DFT results

## NiSi (Fm-3m)
r2SCAN results
remark: doubtful: it includes the strain energy of another functional's geometry
E_form: 0.12 eV/atom
experimental value: NiSi (Pnma): formation enthalpy -20.5 kcal/mol (298 K, listed as formation energy)

## Ge2Sn (P3m1)
GFN1-xTB (tight binding) results
mean atomic volume: 26.9 Å³ per atom

## L10 FePt (P4/mmm), -1% biaxial strain in the (001) plane
PBE results
D(E) averaged from about 0.2 eV below to about 0.2 eV above E_F: 0.642 states/eV per atom
average v_F: 5.265 10⁵ m/s
spin polarisation in the vicinity of the Fermi level: -38.67 %
max. atomic spin moment m_s: 2.900 Bohr magnetons
strain energy per atom: 2.584 meV atom⁻¹
direction-averaged in-plane stress σ_ip (positive for tension): -3.108 GPa
experimental value: FePt (P4/mmm): ordered moment 2.8 μB (for Fe, by neutron diffraction, on a bulk sample)

## Y2HfTiO7 (Cm), +0.5% equibiaxial strain in (100)
PET-OMAD-S (machine-learned potential) results
mean atomic volume: 15.3 Å³ per atom

## NbTe2 (Pa-3)
PBE results
remark: doubtful: it includes the strain energy of another functional's geometry
energy difference ΔE with respect to the octahedral 1T phase: 342.5 meV atom⁻¹

## VZrS2Se2 (P3m1)
PBE+D3(BJ) results
density: 4.958 g/cm3
average nearest-neighbor distance ⟨d_NN⟩: 2.501 Å
lattice parameter a: 3.501 Å
cell parameter along the c axis: 11.49 Å
mean bond length between the V site and its 6 nearest neighbours: 2.463 Å

## defect chalcopyrite ZnGa2Se4 (I-4)
PET-OMAD-S (machine-learned potential) results
mean atomic volume: 23.5 Å³ per atom

## chlorargyrite (AgCl)
GFN1-xTB (tight binding) results
electron effective mass m*: 0.74 m₀
experimental value: electron mass 0.302 m_e

## ordered ThAsSe0.5S0.5 (P2_1/m), at a pressure of 3 GPa
r2SCAN results
D(E) averaged from about 0.4 eV below to about 0.4 eV above E_F: 0.340 states/eV per atom

## rutile VO2 (P4_2/mnm), +1% equibiaxial strain in (001)
MACE-MPA-0 (machine-learned potential) results
mean atomic volume: 10.4 Å³ per atom
experimental value: unstrained VO2 (P42/mnm): volume 9.77 Å³/atom (diffraction)

## ordered Zn0.5Hg0.5S0.5Te0.5 (P3m1)
PET-OMat-S (machine-learned potential) results
mean atomic volume: 28.2 Å³ per atom

## RhPd (P4/mmm)
MACE-MPA-0 (machine-learned potential) results
mean atomic volume: 14.7 Å³ per atom

## MoSeTe (P-6m2)
LDA results
bulk modulus B: 51 GPa

## Ru2O3 (R-3c)
SCAN results
D(E) averaged from about 0.2 eV below to about 0.2 eV above E_F: 0.471 states/eV per atom

## CdMnSSe (R3m)
AM05 results
remark: not the ground state
max. atomic spin moment m_s: 4.391 Bohr magnetons

## ordered In0.5Sc0.5N (P3m1), +1% equibiaxial strain in (0001)
GW (G0W0@PBE) results
computed band-gap energy: 2.06 eV

## ZrNiAl-type YPdAl
PBEsol results
mean atomic volume: 19.3 Å³ per atom

## HgMnTe2 (Cm)
MACE-MPA-0 (machine-learned potential) results
shear modulus (VRH average): 14.58 GPa
Young's modulus (Voigt–Reuss–Hill average): 39.29 GPa
highest zone-center phonon frequency of the computed cell: 171.9 1/cm
polycrystalline Poisson's ratio ν (Hill average): 0.347
v_L (polycrystal): 3.205 km s⁻¹
isotropic aggregate V_S: 1.551 km s⁻¹

## Hf5Nb3 (Pm), at a pressure of 20 GPa
LDA results
maximum first-shell Hf–neighbour separation r_max: 3.037 Å
ΔV/V_0: -11.37 %

## MnHg2Ge2 (Fmmm)
PBEsol results
remark: not the ground state
E_form: 0.06 eV/atom

## VFeBr6, two-dimensional (2D) nanosheet, biaxial in-plane strain ε = +0.8%
SevenNet-l3i5 (machine-learned potential) results
remark: not the ground state
strain energy per atom: 0.540 meV atom⁻¹
mean normal membrane stress (tension positive): 0.234 N/m

## TiO2 (P6_222), -3% equibiaxial strain in (11-20)
HSE06 results
computed band-gap energy: 5.11 eV
experimental value: unstrained TiO2 (phase not stated): band gap 3.1 eV (approximate)

## LiMnPO4 (R-3)
PBE+U results
remark: not the ground state
magnetization M: 0.71 μ_B/atom

## LiMgPt4 (P-6)
PBEsol results
D(E) averaged from about 0.2 eV below to about 0.2 eV above E_F: 0.471 states/eV per atom